## MgLuPd4In2 [R-3m], -0.75% uniaxial strain along [0001]
r2SCAN results
volume: 17.6 Å³ per atom

## CuSrTe2 [Cmcm]
PBEsol results
volume: 31.1 Å³ per atom

## ZrGe [Pnma]
PBEsol results
volume: 18.3 Å³ per atom

## Ga4ScY3O12 [Pm]
MACE-MPA-0 (machine-learned potential) results
volume: 11.1 Å³ per atom

## Ni3GeS4 [Amm2]
PET-OMat-S (machine-learned potential) results
volume: 17.1 Å³ per atom

## SnGa3Co4 [P4/mmm], uniaxial strain ε = +1.5% along [100]
PBEsol results
volume: 12.3 Å³ per atom

## PX-phase PTO
r2SCAN results
volume: 14.7 Å³ per atom
measured: volume 14.65 Å³/atom (293 K, diffraction)

## CoSr2O2ClI [I4mm]
PBEsol results
volume: 19.8 Å³ per atom

## CoTiGe [P6_3/mmc]
TM results
volume: 13.1 Å³ per atom

## Ru2YLaCSi2 [Cm]
PBEsol results
volume: 17.3 Å³ per atom

## PdCoO3 [R3c], R3 ordering, 100% unlike pairs
r2SCAN results
volume: 9.9 Å³ per atom

## CuAg2SbSe4 [Fmm2]
PBEsol results
volume: 25.0 Å³ per atom

## WAs2 (tungsten diarsenide) [C2/m]
r2SCAN results
volume: 16.5 Å³ per atom

## SrB2S4 [Cccm]
PBEsol+D3 results
volume: 18.4 Å³ per atom
measured: SrB2S4 (R-3): volume 21.93 Å³/atom (diffraction)

## KLiCdS2 [C2/m]
PBEsol results
volume: 24.1 Å³ per atom

## C4H6Cl10Si4 [P-1]
PET-MAD-S 1.6+D3(BJ) (machine-learned potential) results
volume: 18.5 Å³ per atom
measured: volume 18.94 Å³/atom (293 K, diffraction)

## Sc2Cu2GeSiSb2 [P-4m2]
HSE06 results
volume: 18.4 Å³ per atom

## PrScOS2 [P4/nmm]
MACE-MPA-0 (machine-learned potential) results
volume: 20.1 Å³ per atom

## Pb3CdSe2Te2 [R-3m]
PET-MAD-S 1.6 (machine-learned potential) results
volume: 30.3 Å³ per atom

## Ta4Co7Ag [R-3m]
r2SCAN results
volume: 13.5 Å³ per atom

## AlCuCo3Ti [Amm2]
PBEsol results
volume: 11.7 Å³ per atom

## Na3LuCl6 [R3]
HSE06 results
volume: 26.2 Å³ per atom

## LiScPdGe [P4/nmm]
PET-OMat-S (machine-learned potential) results
volume: 17.0 Å³ per atom

## K3Cl2Br [P-3m1]
PBEsol+D3 results
volume: 31.9 Å³ per atom